ThNi2Ge2 (I4/mmm): calculated and measured properties

### Lattice constant c
| source | value | notes |
|---|---|---|
| DFT (r2SCAN) | 9.669 Å | calculated |
| measured | 9.677 Å | X-ray powder diffraction |

### Lattice constant a
| source | value | notes |
|---|---|---|
| DFT (r2SCAN) | 4.163 Å | calculated |
| measured | 4.161 Å | X-ray powder diffraction |